Computed values

r2SCAN+rVV10 run on Fr₂KSb (space group No. 129) finished: incompressibility = 14 GPa
r2SCAN+U run on Sr₂YFe₃O₈ (space group No. 123) finished: incompressibility = 149 GPa
r2SCAN meta-GGA run on WRu27Si26 (space group Pm-3m) finished: incompressibility = 281 GPa
r2SCAN+rVV10 run on Fe₃PS₆ (space group No. 8) finished: incompressibility = 25 GPa
r2SCAN meta-GGA run on W₂MoN₆ (space group No. 63) finished: incompressibility = 368 GPa
r2SCAN meta-GGA run on LiSbF₆ (space group No. 148) finished: incompressibility = 19 GPa
r2SCAN+rVV10 run on CsAlSn₄S₁₀ (space group No. 2) finished: incompressibility = 34 GPa
DFT (PBEsol) run on MoMnC (space group P21/c) finished: incompressibility = 244 GPa
r2SCAN meta-GGA run on ZrMn₂Ir₃ (space group No. 164) finished: incompressibility = 193 GPa
r2SCAN meta-GGA run on Ag₂MgSiS₄ (space group No. 121) finished: incompressibility = 64 GPa
r2SCAN+U run on manganese cordierite Mn₂Al₄Si₅O₁₈ finished: incompressibility = 135 GPa
r2SCAN meta-GGA run on NiMoN₂ (space group No. 160) finished: incompressibility = 287 GPa
r2SCAN meta-GGA run on WMo6Re2C9 (space group P-6m2) finished: incompressibility = 383 GPa
r2SCAN+U run on CsMnF₄ (space group No. 85) finished: incompressibility = 41 GPa [experiment: bulk modulus = 25 GPa (powder, 295 K, energy-dispersive X-ray diffraction under pressure)]
r2SCAN meta-GGA run on Ag₃VO₄ (space group No. 161) finished: incompressibility = 63 GPa
r2SCAN+U run on TiTcO₄ (space group No. 14) finished: incompressibility = 242 GPa